Computed values

La24Ti11GeO60 (Pm) by HSE -> calculated bandgap energy 5.12 eV
CuIn3Se5 (#43) by HSE -> calculated bandgap energy 0.96 eV [lab value: CuIn3Se5 (phase not stated): band gap 1.21 eV (298 K)]
Pt2HfSi (#63) by GGA-PBEsol -> calculated bandgap energy 0.00 eV
Ce2ThO6 (Immm) by r²SCAN -> calculated bandgap energy 2.13 eV
Mg2VN3 (#36) by HSE -> calculated bandgap energy 3.06 eV
BiCd3O6 (#148) by HSE -> calculated bandgap energy 0.00 eV
AgScO2 (#194) by HSE -> calculated bandgap energy 3.58 eV [lab value: AgScO2 (R-3m): optical gap 3.8 eV (powder, diffuse reflectance)]
AlSbO4 (#12) by HSE -> calculated bandgap energy 4.19 eV
Sr2Ge (#62) by HSE06+D3 -> calculated bandgap energy 0.70 eV
TlScS2 (#166) by HSE -> calculated bandgap energy 1.30 eV [lab value: TlScS2 (P63/mmc): band gap 1.51 eV (optical)]
Y2ZrO5 (C2/c) by HSE -> calculated bandgap energy 4.87 eV
AgCd2AlS4 (I-42m) by HSE -> calculated bandgap energy 2.47 eV